Calculated properties

When Pd2LaSi2 (space group I4/mmm) is calculated with CHGNet 0.3.0 (machine-learned potential), the mean atomic volume is 18.5 Å^3/atom.

We ran SevenNet-l3i5 (machine-learned potential) on Sn3Ge3Si2 (space group P3m1) and found that its mean atomic volume is 27.1 Å^3/atom.

When Cu3ZnO4 (space group Pmm2) is calculated with SevenNet-l3i5 (machine-learned potential), the mean atomic volume is 11.2 Å^3/atom.

When BaI2 (Pnma) is measured, the volume is 42.18 Å³/atom (diffraction). When BaI2 (space group P-62m) is calculated with PET-MAD-S 1.6+D3(BJ) (machine-learned potential), the mean atomic volume is 41.3 Å^3/atom.

We ran DFT (PBEsol) on V2HfN3 (space group I4/mmm) and found that its mean atomic volume is 9.7 Å^3/atom.

When WMoS3Se (space group P3m1) (+0.8% biaxial strain in the (0001) plane) is calculated with GFN1-xTB (tight binding) (remark: doubtful: it relaxed to a cell whose proportions differ from the given one's by over 8%), the mean atomic volume is 18.0 Å^3/atom.

We ran MACE-MPA-0 (machine-learned potential) on ordered Sn0.3125Ge0.6875 (space group Pmm2) (+0.75% biaxial strain parallel to (010)) and found that its mean atomic volume is 26.9 Å^3/atom.

When Si6Ge3CSn2 (space group Cm) (-2.25% biaxial strain in the (001) plane) is calculated with GFN1-xTB (tight binding), the mean atomic volume is 21.6 Å^3/atom.

We ran PET-MAD-S 1.6 (machine-learned potential) on Al6NbTi (space group P4/mmm) and found that its mean atomic volume is 15.7 Å^3/atom.

We ran DFT-LDA on PtSnS2Se2 (space group Pm) (at 2 gigapascals) and found that its mean atomic volume is 19.6 Å^3/atom.

When lead-tin yellow type I (SnPb2O4) (space group P4_2/mbc) (-2.4% biaxial strain parallel to (100)) is calculated with DFT (PBE), the mean atomic volume is 18.1 Å^3/atom.

When Ti3NbO8 (space group C2/m) (+1.5% biaxial strain parallel to (001)) is calculated with PET-OMat-S (machine-learned potential), the mean atomic volume is 11.2 Å^3/atom.

When FeCu2SSe2 (space group P3m1) (uniaxial strain ∥ [11-20]: +1%) is calculated with DFT (PBEsol), the mean atomic volume is 17.6 Å^3/atom.

When ordered Ga0.5Al0.5As (space group P3m1) is calculated with DFT (PBEsol), the mean atomic volume is 22.8 Å^3/atom.

We ran EAM (force field) on MoTa (space group P4/nmm) and found that its mean atomic volume is 16.7 Å^3/atom.

When Sn2CdMgO6 (space group R3) (-1% biaxial strain parallel to (0001)) is calculated with DFT (PBEsol), the mean atomic volume is 12.0 Å^3/atom.

We ran PBE+D3(BJ) on SnReS4 (space group P-6m2) (+1.5% uniaxial strain along [1-100]) and found that its mean atomic volume is 19.7 Å^3/atom.

We ran rev-vdW-DF2 on PbSnO2 (space group Cmc2_1) and found that its mean atomic volume is 18.2 Å^3/atom.

When L10 PdFe (space group P4/mmm) is calculated with DFT (PBEsol), the mean atomic volume is 13.2 Å^3/atom.

We ran DFT-LDA on Ni2Ir4Ge3 (space group Amm2) and found that its mean atomic volume is 13.3 Å^3/atom.

We ran AM05 on ordered In0.6Al0.4P (space group I-4m2) and found that its mean atomic volume is 23.7 Å^3/atom.

We ran PW91 on CaBa2TeO6 (space group I4/m) and found that its mean atomic volume is 15.2 Å^3/atom.

When HfZrTi2Ge4Si4 (space group C222) (+0.75% uniaxial strain along [010]) is calculated with CHGNet 0.3.0 (machine-learned potential), the mean atomic volume is 16.6 Å^3/atom.

In the lab, TiSrO3 (Pm-3m) shows a volume of 11.91 Å³/atom (diffraction). We ran DFT (PBEsol) on TiSrO3 (space group R3m) and found that its mean atomic volume is 12.0 Å^3/atom.